Simulation summary

When the point defect Zn_Al in AgAlSe2O8 (C2/m) (substitution level 1/4) is calculated with LDA (remark: doubtful: it includes the strain energy of another functional's geometry), the substitution energy is 5.03 eV.

When the point defect S_Pd^{0} in VPdS2 (P-6m2) (36-atom supercell, referenced to the pure elements) is calculated with r2SCAN, the formation energy is 0.79 eV.

We ran r2SCAN on LaCoSb2 (P4/nmm) and found that its density of states within about 0.2 eV of the Fermi level is 0.488 states/eV per atom, its spin polarisation near the Fermi level is -25.65 % and its largest spin moment on one atom is 1.348 μB.

We ran optB86b-vdW on a thin (10-10)-oriented layer of Mg3La3PdIn2 (thickness t ≈ 13 Å (ordered-cell indices), Sn substitution at the outermost In sites) and found that its work function is 3.16 eV.

We ran r2SCAN+SOC on Ti2WMoTe8 (P-6m2) and found that its density of states within about 0.4 eV of the Fermi level is 0.329 states/eV per atom.

We ran HSE06 on a neutral Au vacancy in Zr6AuAg (I4/mmm) (32-atom cell, from the pure elements) (remark: doubtful: it includes the strain energy of another functional's geometry) and found that its formation energy is 2.46 eV.

We ran HLE17 on a thin (111)-oriented layer of Cu2P (thickness ≈ 12 Å, Au substituted for the outermost Cu) and found that its density of states within about 0.2 eV of the Fermi level is 0.427 states/eV per atom.

As measured, undoped PbO (tetragonal alpha-PbO, P4/nmm) has a band gap of 1.9 eV (optical measurement). When the point defect Cr_Pb in alpha-PbO (substitution level 1/16) is calculated with r2SCAN, the theoretical widest gap near the Fermi level is 0.923 eV and the theoretical gap between filled and empty levels is 0.923 eV.